Computed values

In experiments on BaO3Ru (3C cubic perovskite, Pm-3m), the saturation moment per atom is 0.16 μB.
Task: estimate the DFT-r2SCAN result for 4H-BaO₃Ru in P6₃/mmc.
Answer: site magnetic moment (max.) 0.94 μB, saturation magnetisation μ_0M_s 0.00 T, absolute value of the spin polarization at EF 0.00 % and energetic preference for ferromagnetism over the lowest-lying alternative ordering -9 meV per magnetic atom

Q: What does DFT-r2SCAN give for tetragonal AsCoO₃Sr₂V in P4/nmm (remark: the magnetic order is undecided)?
A: The site magnetic moment (max.) is 1.35 μB, the saturation magnetisation μ_0M_s is 0.00 T, the absolute value of the spin polarization at EF is 0.00 % and the energetic preference for ferromagnetism over the lowest-lying alternative ordering is -1 meV per magnetic atom.

Task: estimate the r2SCAN+rVV10 result for monoclinic BiO₃₆Pb₁₇Ti₆ in Pm.
Answer: E_f -1.8 eV/atom

Task: estimate the r2SCAN+rVV10 result for rhombohedral AgAl₂CuO₄ in R3̄m.
Answer: shear elastic modulus 70 GPa and E-modulus 188 GPa

Task: estimate the DFT-PBEsol result for L12 NbZn₃.
Answer: net magnetization 0.0 Bohr magnetons per atom

Q: What does r2SCAN+U give for monoclinic Bi₂₂Cu₈GdO₄₈Sc in C2?
A: The atomic volume is 15 Å³/atom.

Q: What does r2SCAN+rVV10 give for rhombohedral Ba₂O₆WZn in R3̄m?
A: The net magnetization is 0.0 Bohr magnetons per atom.

Q: What does DFT-r2SCAN give for a (001)-oriented orthorhombic IrPd₂Sb₂Te surface in Pnma?
A: The surface formation energy is 0.6 J/m².

Q: What does DFT-r2SCAN give for the point defect v_Mn⁰ in tetragonal MnPd₄ in I4/m?
A: The total magnetic moment change ΔM upon vacancy formation is 6.52 μB.

Task: estimate the DFT-r2SCAN result for trigonal Al₂BeC₂ in P3m1.
Answer: mass per unit volume 3.15 g/cm3, decomposition energy (negative if stable) 116 meV per atom and atomization energy per atom 5.37 eV/atom

Task: estimate the DFT-r2SCAN result for orthorhombic BiGaN₂Zr₃ in Imm2.
Answer: calculated Eg 0.0 eV

Q: What does r2SCAN+U give for monoclinic CrNi₁₅O₃₂Si₇Tl in Cm?
A: The shear elastic modulus is 96 GPa and the E-modulus is 249 GPa.

Task: estimate the DFT-r2SCAN result for K2(NO2)(NO3) in Pmn21.
Answer: net magnetization 0.0 Bohr magnetons per atom

Task: estimate the DFT-HSE06 result for orthorhombic NiO₂₄Ti₁₁ in Immm.
Answer: net magnetization 0.0 Bohr magnetons per atom

Task: estimate the DFT-r2SCAN result for trigonal CoGa₃Ni₂ in P3̄m1.
Answer: mass per unit volume 8.91 g/cm3, decomposition energy (negative if stable) 59 meV per atom, atomization energy per atom 4.05 eV/atom and density of states at the Fermi energy 0.34 per eV per atom

Q: What does DFT-HSE06 give for La2Bi4O9 in P1?
A: The calculated minimum vertical gap between the valence and conduction bands is 3.32 eV.

Task: estimate the DFT-r2SCAN result for tetragonal In₄Zr₅ in P4/mmm.
Answer: average surface energy of the equilibrium crystal shape 1.36 J/m², largest {hkl} Wulff area fraction 55 %, Wulff shape flatness 1, elongation of the Wulff shape 1.19, equilibrium crystal shape (ECS) sphericity Ψ 0.92 and ΔEf (5 nm particle) -0.141 eV/atom

Q: What does r2SCAN+rVV10 give for NaZrInB in P-3m1?
A: The calculated Eg is 0.0 eV.

Q: What does DFT-r2SCAN give for hexagonal BiC₆InNb₁₂Si₄ in P6̄?
A: The shear elastic modulus is 92 GPa and the E-modulus is 238 GPa.

Task: estimate the a fit to the RPA's screening (on r2SCAN's bands) result for Sc4Se3SCl4 in P21/m.
Answer: screening wave vector 1.23 Å⁻¹

Task: estimate the DFT-r2SCAN result for cubic C₁₄Lu₃Zr₁₃ in Pm3̄m.
Answer: E_f -0.9 eV/atom

Task: estimate the DFT-r2SCAN result for RbZn2GaS4 in C2/c.
Answer: shear elastic modulus 22 GPa and E-modulus 57 GPa

Q: What does DFT-r2SCAN give for cubic C₇Ta₂Zr₆ in Fm3̄m?
A: The atomic volume is 13 Å³/atom.

Task: estimate the r2SCAN+U result for NASICON-type O₂₄P₆SrTi₄.
Answer: calculated minimum vertical gap between the valence and conduction bands 3.47 eV and calculated fundamental gap including spin–orbit effects 3.47 eV